Computed values

| crystal | space group | theory | max. atomic spin moment ms [μB] | expt. |
|---|---|---|---|---|
| Sr2Zn2MnF12 | P-1 | DFT-r2SCAN | 2.810 | - |
| rhombohedral CrBr3 | - | HSEsol | 3.114 | ordered moment = 2.83 μB (rhombohedral BiI3 type, for Cr, polarized neutron diffraction) |